Simulation summary

r²SCAN+rVV10 gives Rb2Mg3GeP4 (space group C222) a cell volume per atom of 25.2 Å3/atom.
r²SCAN+rVV10 gives In27As24S4 (space group #146) a cell volume per atom of 28.2 Å3/atom.
r2SCAN meta-GGA predicts that MoO (space group R-3m) has a cell volume per atom of 13.0 Å3/atom.
r²SCAN+rVV10 predicts that BiCu4O3 (space group #2) has a cell volume per atom of 13.0 Å3/atom.
r²SCAN+rVV10 gives FeGeS2 (space group #11) a cell volume per atom of 19.8 Å3/atom.
r²SCAN+U gives TiNb2O4 (space group P-1) a cell volume per atom of 12.1 Å3/atom.
r²SCAN+rVV10 predicts that SiAs2Se7 (space group #13) has a cell volume per atom of 32.0 Å3/atom.
r2SCAN meta-GGA gives Sr3Nb2As4 (space group P21/c) a cell volume per atom of 26.9 Å3/atom.
r²SCAN+rVV10 gives MoSbS4 (space group #2) (NM calculation) a cell volume per atom of 22.4 Å3/atom.
r2SCAN meta-GGA gives Cs4Bi3O2F15 (space group Pmm2) a cell volume per atom of 26.3 Å3/atom.
r²SCAN+rVV10 predicts that Ti2RuO7 (space group #194) has a cell volume per atom of 12.1 Å3/atom.
r²SCAN+rVV10 gives Sr3WTe5 (space group #2) a cell volume per atom of 33.5 Å3/atom.
r²SCAN+rVV10 gives Cu2Ge2Te3 (space group P-1) a cell volume per atom of 25.8 Å3/atom.
r²SCAN+U gives Cu3FeRh4O9 (space group P-6m2) a cell volume per atom of 11.6 Å3/atom.
r2SCAN meta-GGA gives CrTa17N9 (space group #1) a cell volume per atom of 13.2 Å3/atom.
DFT-LDA predicts that Ti2W5Fe6 (space group #166) has a cell volume per atom of 12.7 Å3/atom.
r2SCAN meta-GGA gives SnSi6 (space group P21/m) a cell volume per atom of 21.7 Å3/atom.
r²SCAN+rVV10 gives MnRuSb2 (space group #58) a cell volume per atom of 19.6 Å3/atom.
r2SCAN meta-GGA gives GdO2 (space group #12) a cell volume per atom of 13.4 Å3/atom.
r2SCAN meta-GGA predicts that Ti4O3N (space group #221) has a cell volume per atom of 9.7 Å3/atom.
r2SCAN meta-GGA predicts that CaCu4O3 (space group #51) has a cell volume per atom of 11.7 Å3/atom.
r²SCAN+rVV10 gives BeAl2Ge2As4 (space group #113) a cell volume per atom of 21.4 Å3/atom.
r2SCAN meta-GGA gives Sr2C3 (space group #12) a cell volume per atom of 17.4 Å3/atom.
r²SCAN+U+rVV10 predicts that FeSiO3 (space group Pbca) has a cell volume per atom of 10.9 Å3/atom. In experiments on FeSiO3 (Pbca), the volume is 10.94 Å³/atom (diffraction).